K4Na2Si6O15 (C2/c): calculated and measured properties

Volume. In the lab it is 14.72 Å³/atom (150 K, diffraction). Calculations give 15.03 Å³/atom with r2SCAN meta-GGA.